Computed values

When WPt$_{2}$ (Immm, #71) is calculated with OFR2, the volume is 15.0 Å³ per atom. We ran DFT-PBEsol on ordered In$_{0.4}$Al$_{0.6}$Sb (R$\bar{3}$m, #166) and found that its volume is 24.9 Å³ per atom. When CuCNSe (R3m, #160) is calculated with DFT (r2SCAN), the volume is 19.5 Å³ per atom. We ran DFT (r2SCAN) on In4PN2Sb (Pm) and found that its volume is 21.7 Å³ per atom. When YAg$_{4}$Ga (F$\bar{4}$3m, #216) is calculated with DFT-PBEsol, the volume is 18.9 Å³ per atom. When indium tantalate (InTaO$_{4}$) (Cmmm, #65) is calculated with DFT-PBEsol, the volume is 12.3 Å³ per atom. Experimentally, InTaO4 (P2/c) has a volume of 11.98 Å³/atom (diffraction). When CZTS (Cu$_{2}$ZnSnS$_{4}$) (I$\bar{4}$, #82) is calculated with SevenNet-l3i5 (machine-learned potential), the volume is 20.4 Å³ per atom. Experiment gives Cu2ZnSnS4 (I-4) a volume of 20.02 Å³/atom (293 K, diffraction). We ran rMS-RPBEl on Ag3Pt (I4/mmm) and found that its volume is 16.5 Å³ per atom.